When Co2B (I4/mcm) (+0.5% uniaxial strain along [110]) is calculated with HSE12s (remark: doubtful: the cell isn't fully relaxed), the average DOS within approximately ±0.2 eV of the Fermi level is 0.244 states/eV per atom, the electron spin polarization in an energy window around EF is -1.31 %, the maximum spin magnetic moment on a single atom is 1.957 μB, the strain energy per atom is 100.3 meV/atom and the uniaxial stress (tension positive) is -0.644 GPa. Experiment gives unstrained Co2B (tetragonal I4/mcm) an ordered moment of 0.76 μB (for Co, magnetization). When MoSn₂SSe₅ (No. 156) is calculated with SCAN, the average DOS within approximately ±0.2 eV of the Fermi level is 0.242 states/eV per atom. When Sc₆MnAs₂ (No. 189) is calculated with r2SCAN, the average DOS within approximately ±0.2 eV of the Fermi level is 0.662 states/eV per atom. When Ta₃CrAl₂C₂ (No. 156) (biaxial ε∥ = +1%, (0001) plane) is calculated with HSE06, the average DOS within approximately ±0.2 eV of the Fermi level is 0.280 states/eV per atom, the strain energy per atom is 3.216 meV/atom and the mean in-plane stress (negative in compression) is 3.803 GPa. We ran PBEsol on NbMo₆ (No. 69) and found that its average DOS within approximately ±0.2 eV of the Fermi level is 0.532 states/eV per atom, its arithmetic mean of the Voigt and Reuss shear moduli is 115.6 GPa, its Young's modulus E in the Hill approximation is 302.8 GPa, its Poisson's ratio from the Hill-averaged bulk and shear moduli is 0.309, its isotropic aggregate VP is 6.420 km s⁻¹ and its transverse acoustic velocity vT in polycrystalline form is 3.372 km s⁻¹. When Ru₄Rh₃Co (No. 6) (+1.6% (001) biaxial strain, out-of-plane dimension fixed) is calculated with r2SCAN, the average DOS within approximately ±0.2 eV of the Fermi level is 1.013 states/eV per atom, the electron spin polarization in an energy window around EF is 6.24 % and the maximum spin magnetic moment on a single atom is 2.035 μB. We ran AM05 on SrCuSe₂ (No. 63) (biaxial ε∥ = -2.4%, (001) plane) and found that its average DOS within approximately ±0.2 eV of the Fermi level is 0.140 states/eV per atom. We ran rev-vdW-DF2 on Sn₂HfSe₅S (No. 8) (in the unit cell of Sn₂PtSe₅S) and found that its average DOS within approximately ±0.2 eV of the Fermi level is 0.123 states/eV per atom. When Sr₆Ga₂O (No. 225) is calculated with WC, the average DOS within approximately ±0.2 eV of the Fermi level is 1.267 states/eV per atom. We ran revTPSS on Cd₃SnS₃Te (No. 38) and found that its average DOS within approximately ±0.2 eV of the Fermi level is 0.130 states/eV per atom. When ZnSc₂O (No. 166) is calculated with BEEF-vdW, the average DOS within approximately ±0.2 eV of the Fermi level is 0.639 states/eV per atom and the mean Fermi speed is 3.207 10⁵ m/s. We ran LDA on TaTiPt₂ (No. 123) and found that its average DOS within approximately ±0.2 eV of the Fermi level is 1.066 states/eV per atom and its mean Fermi speed is 4.500 10⁵ m/s. We ran TM on Ti₃VMoN₅ (No. 160) and found that its average DOS within approximately ±0.2 eV of the Fermi level is 0.503 states/eV per atom. When La₂Pd₄Pt₂In (No. 12) is calculated with WC, the average DOS within approximately ±0.2 eV of the Fermi level is 0.411 states/eV per atom. When Al₃Se₄ (No. 166) (in the unit cell of In₃Se₄) is calculated with optB88-vdW, the average DOS within approximately ±0.2 eV of the Fermi level is 0.194 states/eV per atom. When Ti₂GeN (No. 194) is calculated with r2SCAN, the average DOS within approximately ±0.2 eV of the Fermi level is 0.506 states/eV per atom. When Pt4CoCu5 (C2/m) is calculated with LDA, the average DOS within approximately ±0.2 eV of the Fermi level is 0.908 states/eV per atom, the electron spin polarization in an energy window around EF is -49.75 % and the maximum spin magnetic moment on a single atom is 1.859 μB. When TiMoCo₃Al₃ (No. 115) is calculated with r2SCAN, the average DOS within approximately ±0.2 eV of the Fermi level is 0.616 states/eV per atom. We ran optB86b-vdW on CrRh2Sn (Fm-3m) and found that its average DOS within approximately ±0.2 eV of the Fermi level is 0.735 states/eV per atom, its mean Fermi speed is 2.354 10⁵ m/s, its electron spin polarization in an energy window around EF is 61.08 % and its maximum spin magnetic moment on a single atom is 3.009 μB. We ran LDA on WTl2OF5 (I4mm) (remark: doubtful: the average over energy may be far from the value at the Fermi level itself, and can even change the other way) and found that its average DOS within approximately ±0.2 eV of the Fermi level is 0.609 states/eV per atom. We ran r2SCAN on TiFePd₂ (No. 139) (remark: doubtful) and found that its average DOS within approximately ±0.2 eV of the Fermi level is 0.609 states/eV per atom, its mean Fermi speed is 4.118 10⁵ m/s, its electron spin polarization in an energy window around EF is -36.39 %, its arithmetic mean of the Voigt and Reuss shear moduli is 78.59 GPa, its Young's modulus E in the Hill approximation is 205.1 GPa and its C11 is 229.1 GPa. When IrCu₂Al₄ (No. 65) (at a pressure of 4.5 GPa) is calculated with AM05, the average DOS within approximately ±0.2 eV of the Fermi level is 0.242 states/eV per atom. When W₂B₃ (No. 63) is calculated with optB86b-vdW, the average DOS within approximately ±0.2 eV of the Fermi level is 0.406 states/eV per atom. When Ca₂La₂Pd₂CuAg (No. 8) (at a pressure of 1 GPa) is calculated with PBEsol, the average DOS within approximately ±0.2 eV of the Fermi level is 0.682 states/eV per atom.